Computed values

Q: What does G0W0 from r2SCAN give for CaO3 (Aea2) (start: r²SCAN)?
A: The minimum direct G0W0 band gap (r2SCAN starting point) is 5.99 eV and the difference between the direct and fundamental band gaps (G0W0 from r2SCAN) is 0.00 eV.

Q: What does r2SCAN+rVV10 give for kalicinite (KHCO3)?
A: The volume per atom is 12.1 Å^3/atom.
Measurements on KHCO3 (P21/c) find a volume of 12.80 Å³/atom (diffraction).

Task: estimate the r²SCAN result for ZrSiS (P4/nmm).
Answer: fully quasi-harmonic mean linear thermal expansivity at room temperature computed with r2SCAN 8.8 ppm/°C, proportion of the positive part of the thermal expansion coefficient α at room temperature cancelled by phonons with Grüneisen parameter γ < 0, from the r2SCAN functional 0.00 %, min. directional CLTE (r2SCAN, 300 K) 7.6 ppm/°C and largest principal value of the r²SCAN thermal expansion tensor at room temperature 10.1 ppm/°C

Task: estimate the r²SCAN result for melilite-type Ca2ZnGe2O7.
Answer: ρ 4.10 g/cm3, energy relative to competing phases 29 meV/atom and E_coh per atom 5.13 eV per atom

Q: What does r²SCAN give for Ge1 Ho1 Si1 (151) (Cmcm, #63)?
A: The E_surf is 0.96 J/m².

Q: What does r²SCAN give for N1 Zr4 (041) (Cmce, #64)?
A: The E_surf is 1.88 J/m².

Task: estimate the HSE06 (on a learned potential's structures, which DFT didn't relax again where its forces were small, with any size correction from that potential's own relaxations, and in HSE06's lattice) result for ordered MgGe0.5Si0.5N2 (Pmn2_1, #31).
Answer: HSE06 migration barrier of interstitial Cu along the lowest-energy path 0.2 eV

Q: What does HSE give for La1 Lu1 O24 P4 S2 Ta2 (P1, #1)?
A: The calculated bandgap is 4.80 eV.

Task: estimate the band alignment (HSE06, as a correction to r2SCAN) result for the (10-10) surface of InAlO3 (P63/mmc).
Answer: electron barrier height Φ_e from cubic SiC calculated with HSE06 1.49 eV, HSE06 valence band offset (hole barrier) from cubic SiC 0.39 eV and min(CBO, VBO) vs. cubic SiC (HSE06, most stable face) 0.39 eV

Task: estimate the r2SCAN+U result for the (110) surface of TiV2O4 (Fd-3m).
Answer: E_surf 1.81 J/m²

Q: What does GGA-PBEsol give for B4 Nb2 Ta1 (017) (Immm, #71)?
A: The electron work function is 4.17 eV.

Q: What does RPBE give for N4 Sc1 Ti3 (201) (Cmmm, #65)?
A: The DFT-RPBE adsorption energy E_ads of H is 0.37 eV, the DFT-RPBE adsorption energy E_ads of N is 1.25 eV and the RPBE adsorption energy of H relative to that of N is -0.888 eV.

Task: estimate the r2SCAN+U result for a neutral O vacancy in NiFe2O4 (P4122).
Answer: change in net spin moment caused by a single vacancy 0.00 μB

Task: estimate the r2SCAN+rVV10 result for a neutral vacant I site in Au1 I4 K1 (P2_1/c, #14).
Answer: change in net spin moment caused by a single vacancy 1 μB

Task: estimate the r²SCAN result for Ti6C3N2H (C2/m, #12).
Answer: volume per atom 9.9 Å^3/atom

Task: estimate the r²SCAN result for ordered V3As0.2P12.8 (C2, #5).
Answer: ρ 3.50 g/cm3, energy relative to competing phases 24 meV/atom, E_coh per atom 4.01 eV per atom and D(E_F) 0.11 per eV per atom